DFT results

Task: estimate the hybrid DFT (HSE06) result for NbAu₃ (Pmmn).
Answer: minimum optical phonon frequency ω_min at the Γ point (imaginary modes negative) 60.09 cm⁻¹

Task: estimate the r2SCAN+D3(BJ) result for C₈H₁₈N₂Te₄ (C2/m) (at 0.5 GPa).
Answer: minimum optical phonon frequency ω_min at the Γ point (imaginary modes negative) -48.54 cm⁻¹

Q: What does MACE-MPA-0 (machine-learned potential) give for Cu₂GaScS₄ (I-4)?
A: The minimum optical phonon frequency ω_min at the Γ point (imaginary modes negative) is 70.64 cm⁻¹.

Task: estimate the PET-OMat-S (machine-learned potential) result for Ti₂CoZn (P4/mmm).
Answer: minimum optical phonon frequency ω_min at the Γ point (imaginary modes negative) 116.9 cm⁻¹

Q: What does hybrid DFT (HSE06) give for VFe₂Al (P4/mmm)?
A: The minimum optical phonon frequency ω_min at the Γ point (imaginary modes negative) is 229.5 cm⁻¹.

Task: estimate the SevenNet-l3i5 (machine-learned potential) result for Y₂Pd₄In₃ (P-3m1).
Answer: minimum optical phonon frequency ω_min at the Γ point (imaginary modes negative) -34.99 cm⁻¹

Q: What does r2SCAN+D3(BJ) give for C10H2I2O2S2 (P21/c) (at 3 GPa)?
A: The minimum optical phonon frequency ω_min at the Γ point (imaginary modes negative) is 13.81 cm⁻¹.

Task: estimate the MACE-MPA-0 (machine-learned potential) result for TlRbLi₂Te₂ (P4mm).
Answer: minimum optical phonon frequency ω_min at the Γ point (imaginary modes negative) 33.57 cm⁻¹

Q: What does SevenNet-l3i5 (machine-learned potential) give for Np (P4/nmm) (+3.6% biaxial strain in the (001) plane, other dimensions held)?
A: The minimum optical phonon frequency ω_min at the Γ point (imaginary modes negative) is 27.31 cm⁻¹.

Task: estimate the PET-MAD-S 1.6+D3(BJ) (machine-learned potential) result for LuSbO₄ (I4₁/amd).
Answer: minimum optical phonon frequency ω_min at the Γ point (imaginary modes negative) 43.88 cm⁻¹

Task: estimate the DFT (PBEsol) result for orthorhombic perovskite NaTaO₃ (Pnma).
Answer: minimum optical phonon frequency ω_min at the Γ point (imaginary modes negative) 60.61 cm⁻¹, mean clamped-ion dielectric constant 5.340 and polarization-averaged long-wavelength refractive index 2.311

Task: estimate the PET-MAD-S 1.6 (machine-learned potential) result for Hf₅Ga₂N₃ (R-3m).
Answer: minimum optical phonon frequency ω_min at the Γ point (imaginary modes negative) 52.19 cm⁻¹

Q: What does Stillinger-Weber (force field) give for Zn₂Hg₂SSe₃ (R3m)?
A: The minimum optical phonon frequency ω_min at the Γ point (imaginary modes negative) is 37.36 cm⁻¹.

Q: What does PET-OMat-S (machine-learned potential) give for MgCr₅Se₈ (F-43m)?
A: The minimum optical phonon frequency ω_min at the Γ point (imaginary modes negative) is 82.88 cm⁻¹.

Task: estimate the PET-OMAD-S+D3(BJ) (machine-learned potential) result for BaSrCa₄P₂As₂ (I4mm).
Answer: minimum optical phonon frequency ω_min at the Γ point (imaginary modes negative) -30.63 cm⁻¹

Measurements on LiIO3 (P63) find an electronic permittivity of 3.06 (along c, measured optical dielectric tensor), a refractive index of 1.86 (single crystal) and a size of the birefringence of 0.15 (α, single crystal, approximate, no - ne).
Q: What does DFT (PBEsol) give for hexagonal LiIO₃?
A: The minimum optical phonon frequency ω_min at the Γ point (imaginary modes negative) is 111.8 cm⁻¹, the mean clamped-ion dielectric constant is 4.080, the polarization-averaged long-wavelength refractive index is 2.020 and the linear birefringence (e-ray index minus o-ray index) is -0.132.

Q: What does MACE-MPA-0 (machine-learned potential) give for SnPb₃Se₂Te₂ (Cmmm)?
A: The minimum optical phonon frequency ω_min at the Γ point (imaginary modes negative) is -71.95 cm⁻¹.

Q: What does PET-OMat-S (machine-learned potential) give for ZnHfO3 (R-3)?
A: The minimum optical phonon frequency ω_min at the Γ point (imaginary modes negative) is 99.15 cm⁻¹.

Q: What does PET-OMat-S (machine-learned potential) give for Y₂PdCu₃Ga₄ (P-4m2)?
A: The minimum optical phonon frequency ω_min at the Γ point (imaginary modes negative) is 67.19 cm⁻¹.

Task: estimate the SOGGA result for CaCuBi (Pnma).
Answer: minimum optical phonon frequency ω_min at the Γ point (imaginary modes negative) 43.67 cm⁻¹

Task: estimate the DFT (PBEsol) result for tetragonal CaTiO3 (I4/mcm) (-0.75% uniaxial strain along [110]).
Answer: minimum optical phonon frequency ω_min at the Γ point (imaginary modes negative) -102.7 cm⁻¹

Task: estimate the PET-MAD-S 1.6 (machine-learned potential) result for Ge₂MgSSe₂ (P-3m1).
Answer: minimum optical phonon frequency ω_min at the Γ point (imaginary modes negative) -67.95 cm⁻¹

Q: What does PET-OMat-S (machine-learned potential) give for Rh2NiSe6 (C2/m)?
A: The minimum optical phonon frequency ω_min at the Γ point (imaginary modes negative) is 68.28 cm⁻¹.

Q: What does vdW-DF-C09 give for AgGaGeSe4 (I-4)?
A: The minimum optical phonon frequency ω_min at the Γ point (imaginary modes negative) is 56.08 cm⁻¹.

Task: estimate the DFT (r2SCAN) result for ScInAl₂O₆ (Cm) (on the lattice of InGaAl2O6).
Answer: minimum optical phonon frequency ω_min at the Γ point (imaginary modes negative) 67.56 cm⁻¹, mean clamped-ion dielectric constant 3.736 and polarization-averaged long-wavelength refractive index 1.933

Task: estimate the PET-OMAD-S (machine-learned potential) result for Pd₃Al (I4/mmm).
Answer: minimum optical phonon frequency ω_min at the Γ point (imaginary modes negative) 130.6 cm⁻¹

Task: estimate the MACE-MPA-0 (machine-learned potential) result for SbN₃ (R3).
Answer: minimum optical phonon frequency ω_min at the Γ point (imaginary modes negative) 201.9 cm⁻¹

Q: What does PET-MAD-S 1.6+D3(BJ) (machine-learned potential) give for C₃H₁₂GaN (R3m)?
A: The minimum optical phonon frequency ω_min at the Γ point (imaginary modes negative) is -72.53 cm⁻¹.

Task: estimate the DFT (r2SCAN) result for BeCdSi₂As₄ (I-4).
Answer: minimum optical phonon frequency ω_min at the Γ point (imaginary modes negative) 78.63 cm⁻¹

Q: What does PET-MAD-S 1.6 (machine-learned potential) give for Rh₅Ge (C2/m)?
A: The minimum optical phonon frequency ω_min at the Γ point (imaginary modes negative) is 61.62 cm⁻¹.

Task: estimate the PET-MAD-S 1.6 (machine-learned potential) result for Cu₄Sc₄Se₇S (Imm2).
Answer: minimum optical phonon frequency ω_min at the Γ point (imaginary modes negative) 20.88 cm⁻¹

Q: What does MACE-MPA-0 (machine-learned potential) give for YbFeIn₅ (P4/mmm) (remark: not the ground state)?
A: The minimum optical phonon frequency ω_min at the Γ point (imaginary modes negative) is 60.65 cm⁻¹.